Calculated properties

| Compound | Space group | Case | Theory | Remark | Result | experiment |
|---|---|---|---|---|---|---|
| CsInCl2 | Cmcm | - | PET-MAD-S 1.6 (machine-learned potential) | - | heat of formation -1.56 eV/atom | - |
| germanium(IV) nitride | I-43d | - | PET-MAD-S 1.6+D3(BJ) (machine-learned potential) | - | energy relative to the P31c phase 51.11 meV atom⁻¹ | - |
| W₂IrPt | Pmm2 | - | WC | - | DOS near EF (about ±0.2 eV) 0.486 states/eV per atom; avg. Fermi velocity vF 5.414 10⁵ m/s | - |
| TiTaW₂N₄ | P2/m | at a pressure of 2.5 GPa | PBE | - | volume 10.2 A^3/atom | - |
| Al₄P₂AsSb | Cm | +3% [010] uniaxial strain, lateral dimensions fixed | PBE | doubtful | conduction-band effective mass 0.36 mₑ | - |
| Cd₅ZnS₃Se₃ | P3m1 | - | PET-OMat-S (machine-learned potential) | - | volume 27.0 A^3/atom | - |
| geikielite (MgTiO3) | R-3 | - | PBEsol | - | shear modulus (VRH average) 88.87 GPa; E_VRH 227.5 GPa; single-crystal elastic constant C11 329.0 GPa; single-crystal elastic constant C12 143.1 GPa; single-crystal elastic constant C13 90.55 GPa | - |
| CsCl-type cesium iodide | - | - | GW (G₀W₀@PBE) | - | theoretical lowest direct band-gap energy E_dir 5.898 eV | band gap 6.2 eV |
| Ni2InSb | Immm | at 4 GPa | RPBE | - | DOS near EF (about ±0.2 eV) 0.539 states/eV per atom; avg. Fermi velocity vF 4.549 10⁵ m/s | - |
| Li₂SrNb₂O₇ | I4/mmm | - | PBE | - | conduction-band effective mass 0.43 mₑ | - |
| TiWO₅ | I4mm | - | PBEsol | - | heat of formation -2.44 eV/atom | - |
| Sn3SiC2 | P3m1 | - | LDA | - | DOS near EF (about ±0.2 eV) 0.323 states/eV per atom | - |
| EuFe₂PAs | I4mm | -2.4% [100] uniaxial strain, lateral dimensions fixed | PBE | - | mean distance to the closest neighbouring atom 2.385 angstrom; shortest Eu–neighbor distance in the first coordination shell 3.101 angstrom; maximum distance from Eu to its first-shell neighbors 3.882 angstrom | - |
| calcium disilicide | P4₁32 | - | WC | - | volume 21.2 A^3/atom | CaSi2 (P-3m1): volume 22.25 Å³/atom (diffraction) |
| PbVN2 | R-3m | at 12 GPa | PBEsol | - | DOS near EF (about ±0.2 eV) 0.396 states/eV per atom; avg. Fermi velocity vF 4.100 10⁵ m/s | - |
| lanthanum tantalate | Cmc2₁ | - | PBEsol | - | volume 13.5 A^3/atom | volume 13.70 Å³/atom (diffraction) |